First-principles data

Crystal  Space group  Functional  Volume [Å³ per atom]  observed
monoclinic Rb<sub>2</sub>Te<sub>4</sub>TmY  P2/m, No. 10  r2SCAN+rVV10  36.3  -
tetragonal AgAuZr<sub>4</sub>  P4/mmm, No. 123  r2SCAN meta-GGA  21.2  -
monoclinic InNa<sub>3</sub>O<sub>6</sub>Tl<sub>2</sub>  C2/m, No. 12  r2SCAN meta-GGA  13.1  -
monoclinic Li<sub>2</sub>PbTe<sub>4</sub>Th  P2/m, No. 10  r2SCAN+rVV10  30.5  -
monoclinic C<sub>12</sub>H<sub>8</sub>CdI<sub>2</sub>N<sub>4</sub>O  P2<sub>1</sub>, No. 4  r2SCAN+rVV10  14.1  -
monoclinic CrS<sub>3</sub>Tl<sub>3</sub>  P2<sub>1</sub>/m, No. 11  r2SCAN+rVV10  23.9  -
trigonal Cl<sub>6</sub>LiRbTi  P312, No. 149  r2SCAN+rVV10  27.9  -
monoclinic CdF<sub>5</sub>In  C2/c, No. 15  r2SCAN meta-GGA  15.7  -
monoclinic Ag<sub>2</sub>F<sub>6</sub>Li<sub>2</sub>Zn  C2/m, No. 12  r2SCAN meta-GGA  12.0  -
tetragonal Sr<sub>2</sub>Mn<sub>2</sub>CmO<sub>7</sub>  I4/mmm, No. 139  r2SCAN+U  12.3  -
ThRh2  P63/mmc  r2SCAN meta-GGA  18.9  volume = 18.09 Å³/atom (diffraction)
tetragonal Au<sub>3</sub>PtTi<sub>8</sub>  P4/mmm, No. 123  r2SCAN meta-GGA  16.8  -
rhombohedral Mn<sub>3</sub>NiO<sub>8</sub>  R-3m, No. 166  r2SCAN+U  10.7  -
tetragonal MoRh<sub>6</sub>Ta  P4/mmm, No. 123  r2SCAN meta-GGA  14.2  -
monoclinic calcium gallogermanate  C2, No. 5  r2SCAN meta-GGA  12.2  -
monoclinic Ag<sub>2</sub>F<sub>6</sub>Zn  P2<sub>1</sub>/c, No. 14  r2SCAN meta-GGA  14.5  -